Simulation summary

| Crystal | Space group | Case | Functional | Remark | Result | observed |
|---|---|---|---|---|---|---|
| monoclinic TaVSe5 | Pm | (001) plane strained biaxially by -1% | GLLB-SC | - | effective mass of electrons 1.60 m0 | - |
| rhombohedral Zr5C3Si2 | R-3m | - | PBE | doubtful: the average over energy may be far from the value at the Fermi level itself, and can even change the other way | DOS within ~0.2 eV of E_F 0.285 states/eV per atom | - |
| CoCu3 | Pmmm | - | EAM (force field) | without LO-TO splitting | ω_max(Γ) 290 cm^-1 | - |
| monoclinic Y2ScGaAlN5 | Cm | uniaxial [100] strain of +1.5% | B3LYP | - | computed minimum direct band gap 2.937 eV | - |
| monoclinic PdIr3Ge2Si2 | Pm | - | SevenNet-l3i5 (machine-learned potential) | - | Hill shear modulus 39.86 GPa; VRH Young's modulus 110.0 GPa | - |
| tetragonal Ag2CdSnO4 | P4mm | - | optB88-vdW | - | computed E_g 0.0 eV | - |
| HfTa2ZrSi4 | Pmm2 | +2% biaxial strain in the (001) plane | PBEsol | - | DOS within ~0.2 eV of E_F 0.431 states/eV per atom | - |
| tetragonal YOI | P4/nmm | in the BiOI lattice | PBE+D3(BJ) | - | lowest q = 0 optical phonon frequency ν_opt (minus sign if imaginary) 47.35 cm^-1; relative permittivity ε_r (electronic contribution, averaged over directions) 4.793; directionally averaged long-wavelength refractive index 2.189; extraordinary minus ordinary refractive index -0.209 | - |
| ZnSnO3 | C2/m | +2.4% uniaxial strain along [010] | PBEsol | - | atomic volume 12 Å³ per atom | - |
| tetragonal SrPbTi2O6 | P4mm | - | PBE | without LO-TO splitting | ω_max(Γ) 742 cm^-1 | - |
| tetragonal HfO2 | P4_2/nmc | - | HSE03 | - | computed minimum direct band gap 6.086 eV | HfO2 (phase not stated): smallest direct gap = 5.9 eV |
| rhombohedral NbS2 | R-3m | - | rev-vdW-DF2 | - | computed E_g 0.0 eV | NbS2 (P63/mmc): band gap = 0 eV (a metal, no gap) |